Nb4AsP3 (Pmm2), -4.5% biaxial strain in the (001) plane / HSE / volume: 15.3 Å³/atom
NbRu5Al4 (P4/mmm) / r²SCAN / mean density of states in a window of roughly ±0.2 eV centred on EF: 0.571 states/eV per atom
LaPtSi2 (R-3m) / GGA-PBEsol / bulk modulus: 123 GPa
InGeS3 (C2/m) / DFT-LDA / volume: 21.4 Å³/atom
TlRbBi2S4 (C2) / TASK / effective mass of electrons: 0.52 m₀
CsKNa2Te2 (P4mm), +2.4% biaxial strain in the (110) plane, other dimensions held / HSE / average nearest-neighbor distance ⟨dNN⟩: 3.404 Å / minimum first-shell distance around K: 3.838 Å / longest K–neighbour distance in the first coordination sphere: 3.993 Å
6H-SiC (P63mc) / r2SCAN+D3(BJ) / volume: 10.2 Å³/atom [measured: volume 10.36 Å³/atom (6-layer polytype, diffraction)]
SrGe2Br6 (C2/m) / EV93 (remark: doubtful) / effective mass of electrons: 0.69 m₀
Pb4SeTe3 (Cmmm) / DFT-LDA / volume: 31.0 Å³/atom
AgAl7 (Cmmm) / EAM (force field) / Hill-averaged shear modulus GH: 26.30 GPa / isotropic Young's modulus in the Voigt–Reuss–Hill (VRH) scheme: 71.73 GPa / ν_VRH: 0.364 / longitudinal acoustic velocity (polycrystalline average): 5.761 km/s / vt (polycrystal): 2.667 km/s / Debye temperature from elastic constants: 350.2 K
Ba2MgP2 (Cmc21) / GGA-PBEsol (remark: doubtful) / direction-averaged optical dielectric constant: 8.987 / isotropic average of the lattice thermal conductivity tensor at 300 K: 2.759 W/mK / average κL at 300 K (isotopically pure): 2.784 W/mK / n∞ (orientational average): 2.998
Cu2C (Fm-3m) / GGA-PBEsol / volume: 9.9 Å³/atom
Rb2Pt3Te4 (Fmmm) / mTASK / hole eff. mass (directional harmonic avg.): 0.508 m₀
La2Ru2Zn (Immm) / r²SCAN / volume: 21.4 Å³/atom
Sr2Li2MgO2Se2 (I4/mmm) / GGA-PBEsol / effective mass of electrons: 0.39 m₀
ZrPt2S2Se4 (P3m1) / r2SCAN+D3(BJ) / lowest zone-centre optic mode frequency (negative when imaginary): 24.36 cm⁻¹